PBEsol run on Mg2HgO3 [C2/m] finished: highest zone-center phonon frequency of the computed cell = 694.5 cm⁻¹
PET-OMat-S (machine-learned potential) run on orthorhombic NbTaW2Si2 [#42], on the lattice of HfTaW2Si2 finished: lowest ω_opt(Γ) (< 0 if imaginary) = 99.32 cm⁻¹
PET-OMat-S (machine-learned potential) run on Na4Ag2PSb [Amm2] finished: heat of formation = -0.35 eV per atom
MS1 run on trigonal BaRh2O6 [#162], on the lattice of CaRh2O6 finished: average DOS within approximately ±0.2 eV of the Fermi level = 0.365 states/eV per atom
PBEsol run on D0a TiCu3, -3% uniaxial strain along [010], other dimensions held (remark: without LO-TO splitting) finished: ω_max(Γ) = 294 cm⁻¹
HSE03 run on orthorhombic SrPd2In5 [#71] finished: average DOS within approximately ±0.2 eV of the Fermi level = 0.293 states/eV per atom
HSE06 run on Cs2OsO2F4 [C2/m] finished: computed smallest direct gap = 3.246 eV
MACE-MPA-0 (machine-learned potential) run on orthorhombic Zn3TeS2 [#24], +3% biaxial strain in the (001) plane, other dimensions held finished: strain-induced change in total energy = 13.56 meV per atom, half-trace of the in-plane stress tensor (compression negative) = 3.295 GPa
WC run on PtAl4Sn [P4/mmm], on the lattice of PtAl4Ge finished: average DOS within approximately ±0.2 eV of the Fermi level = 0.224 states/eV per atom
SevenNet-l3i5 (machine-learned potential) run on hexagonal Sc4InSiC2 [#187] finished: lowest ω_opt(Γ) (< 0 if imaginary) = 67.64 cm⁻¹
r²SCAN run on monoclinic Ca2LaBiO6 [#12], on the lattice of Ca2LaNbO6 finished: average distance from each atom to its closest neighbor = 2.138 angstrom, average of the 6 shortest interatomic distances from the Bi site = 2.075 angstrom
LDA run on BaZrS3 [R-3c] finished: computed band gap = 0.84 eV [experiment: BaZrS3 (Pnma): band gap = 1.92 eV (single crystal, 295 K, band-to-band photoluminescence)]